{"compound": "Mn5Si3B", "space_group": "P-62m", "method": "DFT (r2SCAN)", "highest magnetic moment on any atom [μ_B]": 2.77, "magnetic polarization J [T]": 1.42, "modulus of the electron spin polarization P(EF) [%]": 10, "magnetic energy difference ΔE = E_other − EFM (lowest-energy other order) [meV per magnetic atom]": 65}
{"compound": "Ca3(PO4)2", "space_group": "R-3m", "method": "HSEsol", "computed electronic band gap [eV]": 7.48}
{"compound": "(0001) GaAsO3 surface", "space_group": "R-3", "method": "r2SCAN+rVV10", "IP [eV]": 6.27}
{"compound": "D03 Fe3Co", "method": "DFT (r2SCAN)", "shear modulus G [GPa]": 100, "E [GPa]": 258}
{"compound": "Ta3W5Pt", "space_group": "P4/nmm", "method": "DFT (r2SCAN)", "formation energy [eV atom⁻¹]": -0.22}
{"compound": "Ba2Mg14Pt8Cu21", "space_group": "P-3m1", "method": "DFT (r2SCAN)", "electronic DOS g(EF) [per eV per atom]": 0.334}
{"compound": "Sr4PdO5", "space_group": "I4/m", "method": "r2SCAN+rVV10", "density ρ [g/cm^3]": 5.68, "decomposition energy (negative if stable) [meV atom⁻¹]": 173, "cohesive energy per atom [eV atom⁻¹]": 5.09}
{"compound": "Ti4WC4N", "space_group": "P63/mmc", "method": "DFT (r2SCAN)", "compression modulus [GPa]": 298}
{"compound": "W3SeS5", "space_group": "Cc", "method": "r2SCAN+rVV10", "density ρ [g/cm^3]": 7.86, "decomposition energy (negative if stable) [meV atom⁻¹]": 1, "cohesive energy per atom [eV atom⁻¹]": 5.67}
{"compound": "Zn4B6O13", "space_group": "I-43m", "method": "hybrid DFT (HSE06)", "computed electronic band gap [eV]": 5.52, "experiment": "band gap 5.82 eV (powder, absorption spectroscopy)"}
{"compound": "Rb2GdScO4", "space_group": "P2/c", "method": "hybrid DFT (HSE06)", "formation energy [eV atom⁻¹]": -2.70}
{"compound": "KAg2VO4", "space_group": "I-42m", "method": "r2SCAN+rVV10", "V/N [Å³/atom]": 14.8}
{"compound": "(100) B4AsP3 surface", "space_group": "Pmn21", "method": "DFT (r2SCAN)", "γ_surf [J/m2]": 1.61}
{"compound": "(010) InGa2S4 surface", "space_group": "Imm2", "method": "r2SCAN+rVV10", "γ_surf [J/m2]": 0.54}
{"compound": "SrAgTeF", "space_group": "P4/nmm", "method": "r2SCAN+rVV10", "shear modulus G [GPa]": 25, "E [GPa]": 64}
{"compound": "Y2BiGaO7", "space_group": "P-1", "method": "DFT (r2SCAN)", "formation energy [eV atom⁻¹]": -2.55}
{"compound": "KHf6N8", "space_group": "P2/m", "method": "DFT (r2SCAN)", "formation energy [eV atom⁻¹]": -1.72}
{"compound": "(101) Cu2Ga2TeSe3 surface", "space_group": "C2", "method": "DFT (r2SCAN)", "γ_surf [J/m2]": 0.43}
{"compound": "KBa4Hf5N10", "space_group": "P4/n", "method": "DFT (r2SCAN)", "V/N [Å³/atom]": 17.9}
{"compound": "(100) Ti4AgGa7Al4 surface", "space_group": "P-42m", "method": "DFT (r2SCAN)", "γ_surf [J/m2]": 1.63}
{"compound": "(110) Li4CuGa2SbS8 surface", "space_group": "P-42m", "method": "r2SCAN+rVV10", "remark": "may be polar", "γ_surf [J/m2]": 0.74}
{"compound": "Nb5B6", "space_group": "Cmmm", "method": "DFT (r2SCAN)", "magnetic moment [Bohr magnetons per atom]": 0.00}
{"compound": "Mn2Rh3Sb", "space_group": "P-3m1", "method": "DFT (r2SCAN)", "computed electronic band gap [eV]": 0.00}
{"compound": "KAg(CN)2", "space_group": "P-31c", "method": "DFT (r2SCAN)", "compression modulus [GPa]": 14}